r²SCAN+D3(BJ) run on Ba2PbO4 (Pbam) finished: average volume per atom = 17.7 Å³ per atom; vs expt.: Ba2PbO4 (I4/mmm): volume 17.44 Å³/atom (diffraction)
PBEsol run on Li4YTaO6 (C2), +1.6% uniaxial strain along [100] finished: average volume per atom = 10.2 Å³ per atom
PBE+D3(BJ) run on In2SeS (R3m) finished: average volume per atom = 27.5 Å³ per atom
PBEsol run on CaCdPb (P-62m), under uniaxial strain of -1% in the [1-100] direction finished: average volume per atom = 26.7 Å³ per atom
LDA run on α-NiS (P6_3/mmc) finished: average volume per atom = 12.5 Å³ per atom; vs expt.: volume 13.60 Å³/atom (diffraction)
PBEsol run on simple cubic Sb finished: average volume per atom = 28.9 Å³ per atom; vs expt.: volume 31.55 Å³/atom (diffraction)
PET-OMAD-S (machine-learned potential) run on Ru2N (R-3m) finished: average volume per atom = 10.8 Å³ per atom
PBE+D3(BJ) run on LaNaOS (P4/nmm) finished: average volume per atom = 19.5 Å³ per atom
rigid-ion Morse (force field) run on SrCaTiSnO6 (Pmmm), at 7.5 GPa finished: average volume per atom = 12.0 Å³ per atom
MACE-MPA-0 (machine-learned potential) run on MgZnGe2O6 (R3) finished: average volume per atom = 9.9 Å³ per atom
r2SCAN run on AlTaO4 (Cmc2_1), under biaxial strain of -1.5% in the (001) plane finished: average volume per atom = 11.7 Å³ per atom; vs expt.: unstrained AlTaO4 (C2/m): volume 11.73 Å³/atom (diffraction)
PBE+U run on Na2Co5Si4O14 (P-1) finished: average volume per atom = 12.2 Å³ per atom